Calculations on a (001)-oriented slab of lutetium monosulfide (thickness ≈ 11 Å, Y substituted for the outermost Lu) with DFT (PBEsol) yield a work function of 2.5 eV.

With PBEsol+D3(BJ), we obtain for ε-InSe (P-6m2) (remark: doubtful: the gap is so narrow that the bands may be crossed or inverted) a calculated smallest direct gap of 0.136 eV. When it is measured, the band gap is 1.31 eV (4 K, near-band-edge photoluminescence peak).